Computed values

Ga5N2PAs2 in R3m / hybrid DFT (HSE06) / average volume per atom: 17.5 Å³/atom
BaSnZnSb2 in Cmc2_1, under an applied pressure of 3 GPa / DFT (PBEsol) / average volume per atom: 27.8 Å³/atom
Y2AlSi3 in Imm2 / optB88-vdW / average volume per atom: 19.9 Å³/atom
1T-NbS2 in P-3m1 / vdW-DF2 / average volume per atom: 21.7 Å³/atom
BaHgAsH in P4/nmm / hybrid DFT (HSE06) (remark: doubtful: it relaxed to a cell whose proportions differ from the given one's by over 8%) / average volume per atom: 23.1 Å³/atom
Ba2LuSbO6 in Fm-3m / MACE-MPA-0 (machine-learned potential) / average volume per atom: 14.9 Å³/atom
MoRu3RhAl3 in Amm2 / DFT (r2SCAN) / average volume per atom: 13.7 Å³/atom
Sr9P5N in Cm / PET-OMat-S (machine-learned potential) / average volume per atom: 31.1 Å³/atom
TaSi3Ge4 in Pm / DFT (r2SCAN) / average volume per atom: 22.6 Å³/atom
HfAuAl in F-43m / PET-MAD-S 1.6 (machine-learned potential) / average volume per atom: 20.3 Å³/atom
AuIn3As2Te2 in P-4m2, at 8 GPa / OFR2 / average volume per atom: 27.1 Å³/atom
Bi2Se3 in P21/m, -1.5% biaxial strain in the (100) plane / DFT (r2SCAN) / average volume per atom: 31.4 Å³/atom [experiment: unstrained Bi2Se3 (R-3m): volume 28.38 Å³/atom (diffraction)]
Hf4InAl in P-6m2 / DFT (PBEsol) / average volume per atom: 20.2 Å³/atom
Y2S3 (diyttrium trisulfide) in P-3m1 / r2SCAN+rVV10 / average volume per atom: 25.2 Å³/atom [experiment: Y2S3 (P21/m): volume 23.57 Å³/atom (293 K, diffraction)]
CaTlInBr3Cl in Cm / PET-OMAD-S (machine-learned potential) / average volume per atom: 32.7 Å³/atom
cubic perovskite BaMoO3 in Pm-3m / PET-OMat-S (machine-learned potential) / average volume per atom: 14.2 Å³/atom